r2SCAN+rVV10 run on GeBiSbTe4 in R3m, 2D sheet, layer count 1 (remark: doubtful) finished: electron affinity χ = 4.76 eV
DFT (r2SCAN) run on ZrGeO4 in I41/a finished: formation energy from the elements = -2.85 eV/atom
DFT (LDA) run on InBi in F-43m finished: volume = 36.6 Å³ per atom; vs experiment: InBi (P4/nmm): volume = 29.88 Å³/atom (diffraction)
PBE+D3 run on stishovite (SiO2), neutral native oxygen interstitial (O_i), 48-atom supercell finished: calculated largest energy gap near the Fermi level = 5.311 eV, calculated energy separation between the highest filled and lowest empty states = 5.311 eV; vs experiment: undoped SiO2 (P42/mnm): optical gap = 8.75 eV (single crystal, 290 K, optical absorption threshold)